First-principles data

Crystal	Symmetry	Case	Theory	Remark	Work function [eV]	experiment
Mo2W2Nb (0 1 0)	Fmm2, No. 42	9.0-Å-thick slab	AM05	-	4.3	-
AlCuAg	-	(100) slab, t ≈ 8 Å, outermost Ag atoms replaced with Ir	LDA	-	4.7	-
TaNbP2	Cm	(010) surface, 8.3 Å film	HSE06	-	4.8	-
IrLi (11-20)	P-6m2, No. 187	5.3-Å-thick slab	RPBE	-	3.8	-
CoRuSi2 (1 1 0)	P4/mmm, No. 123	4.1-Å-thick slab	optB88-vdW	-	5.2	-
PtVSi (1 1 0)	F-43m, No. 216	10.3-Å-thick slab	PBE	doubtful	4.6	-
beta-LiAl	Fd-3m	(110) surface, 6.7 Å film	r2SCAN+D3(BJ)	-	4.1	-
alpha-Fe (1 1 0)	-	10.0-Å-thick slab	MS2	-	4.8	work function = 5.12 eV ((110) face)
Ta2NbSi6	C222	(001) surface, 6.6 Å film	r²SCAN	-	4.2	-
VNb3N4 (11-20)	P-6m2, No. 187	5.8-Å-thick slab	PBE	-	4.0	-
hexagonal close-packed Ag (11-20)	-	7.2-Å-thick slab	PBE	-	4.3	Ag (Fm-3m): work function = 4.7 eV (clean surface)
Nb2TaCN2 (0 1 0)	Imm2, No. 44	4.4-Å-thick slab	PBEsol	-	3.2	-
trigonal BaSi2 (11-20)	P-3m1, No. 164	4.0-Å-thick slab	PBEsol	-	3.3	-
orthorhombic FeB4 (0 1 0)	-	7.9-Å-thick slab	PBEsol	-	5.8	-
1T-CrTe2	-	freestanding sheet, 4 layers thick	rev-vdW-DF2	-	5.3	-
GeSb2Se4	-	neutral antisite Ge on the Se sublattice (Ge_{Se}) (site 4 of 4) in a sheet, 28-atom supercell	LDA	doubtful	5.2	-